Calculated properties

ordered BaS$_{0.2}$Se$_{0.8}$ (Immm, orthorhombic) / GGA-PBEsol / calculated smallest direct gap 1.922 eV
WTiSiGe3 (C2) / GGA-PBEsol / volume 14.8 Å³ per atom
ordered In0.2Sc0.2Al0.6N (#160), in the InGaAl3N5 lattice / r²SCAN (remark: without LO-TO splitting) / top optical phonon 880 cm⁻¹
ordered Ga$_{0.25}$Al$_{0.75}$N (P-43m, cubic) / PBEsol on HSE06 bands with spin–orbit coupling / electron mobility at 300 K (mean over directions) 468.9 cm²/(V s) / electron mobility at 300 K (in the strained plane, on average) 468.9 cm²/(V s) / electron mobility at 300 K (normal to the strained plane) 468.9 cm²/(V s) / hole mobility at 300 K (mean over directions) 30.56 cm²/(V s) / hole mobility at 300 K (in the strained plane, on average) 30.56 cm²/(V s) / hole mobility at 300 K (normal to the strained plane) 30.56 cm²/(V s) [lab value: Ga0.25Al0.75N (alloy, P63mc): electron mobility 24 cm²/(V s) (film, 7.3e+18 carriers per cm³, n-type, Si-doped)]
Ti$_3$Fe$_2$Zn (P4/mmm, tetragonal) / HSE / density of states within about 0.4 eV of the Fermi level 0.258 states/eV per atom
Hg$_2$BC$_2$ (I4/mmm, tetragonal) / r²SCAN / lowest optical phonon at the zone centre (negative if imaginary) 48.16 cm⁻¹
La$_2$ScSnN (P4/mmm, tetragonal) / r²SCAN / energy of formation -1.13 eV per atom
Sr2PbO4-type cadmium stannate, (100) biaxial strain, ε = +1.2% / MACE-MPA-0 (machine-learned potential) (remark: without LO-TO splitting) / top optical phonon 571 cm⁻¹
half-Heusler MgCuSb / HSE / volume 19.9 Å³ per atom [lab value: volume 19.55 Å³/atom (diffraction)]
TiWP2 (P-3m1) / GGA-PBEsol / volume 14.4 Å³ per atom
MoPt2-type WPt$_2$, -2.25% axial strain in the [100] direction / GGA-PBEsol (remark: doubtful) / energy relative to the unstrained cell 10.73 meV/atom
TaIr2Ga (P4/mmm) / WC (remark: doubtful: it includes the strain energy of another functional's geometry) / energy of formation -0.59 eV per atom
B2GaAl2N5 (I-4m2) / GGA-PBEsol / volume 8.6 Å³ per atom
MgVAsO$_2$F$_8$ (Cm, monoclinic) / GW (G0W0 from r2SCAN) / calculated band gap 6.43 eV
Ba2ZnSn (Fm-3m) / HSE / energy of formation -0.50 eV per atom
SrZn (Cmcm, orthorhombic) / r²SCAN / resistivity at 300 K 31.9 μΩ cm
Mg$_2$PtO$_4$ (Pbam, orthorhombic) / GGA-PBEsol / volume 10.2 Å³ per atom
Li$_2$MgSnSe$_3$S (P1, triclinic) / HSE / calculated smallest direct gap 2.994 eV
Ga$_2$TaNbO$_8$ (P2, monoclinic) / HSE / mean electron mass 1.01 electron masses
Rb$_2$KI$_3$ (P-3m1, trigonal) / GGA-PBEsol / elastic constant C13 9.42 GPa / elastic constant C33 15.46 GPa / elastic constant C44 9.32 GPa / Poisson's ratio (Hill average) 0.291 / longitudinal speed of sound in a polycrystal 2.314 km/s / transverse speed of sound in a polycrystal 1.256 km/s
ZrTa$_3$Al$_2$C$_2$ (P3m1, trigonal) / optB88-vdW / density of states within about 0.2 eV of the Fermi level 0.356 states/eV per atom
Sc$_2$HfInC (P4/mmm, tetragonal) / HSE / density of states within about 0.2 eV of the Fermi level 0.323 states/eV per atom
CsCuC$_2$ (P4$_2$/mmc, tetragonal), +1.5% axial strain in the [110] direction / r²SCAN / volume 28.0 Å³ per atom
Mo$_2$PtRh (P4/mmm, tetragonal) / PET-MAD-S 1.6 (machine-learned potential) / elastic constant C44 167.5 GPa / Poisson's ratio (Hill average) 0.272 / longitudinal speed of sound in a polycrystal 5.572 km/s / transverse speed of sound in a polycrystal 3.117 km/s / elastic Debye temperature 420.9 K
TiSn (P6$_3$/mmc, hexagonal) / TM / density of states within about 0.2 eV of the Fermi level 0.706 states/eV per atom / mean Fermi velocity 2.812 10⁵ m/s
YHfZn4 (P4/mmm) / WC / density of states within about 0.2 eV of the Fermi level 0.594 states/eV per atom
ZrTeSe2S2 (P-1) / r²SCAN / hole mass (harmonic mean over directions) 0.216 m_e
ScHfN2 (P63/mmc) / HISS (remark: without LO-TO splitting) / top optical phonon 647 cm⁻¹
Sc$_6$Al$_2$O (Fm-3m, cubic) / TM / energy of formation -0.92 eV per atom
CsBr$_2$ (C2/m, monoclinic) / r²SCAN / volume 47.0 Å³ per atom
zincblende cadmium sulfide (F-43m, cubic) / PET-OMat-S (machine-learned potential) / volume 26.1 Å³ per atom [lab value: volume 24.81 Å³/atom (diffraction)]
YNiGe (P6$_3$/mmc, hexagonal) / HSE / volume 18.1 Å³ per atom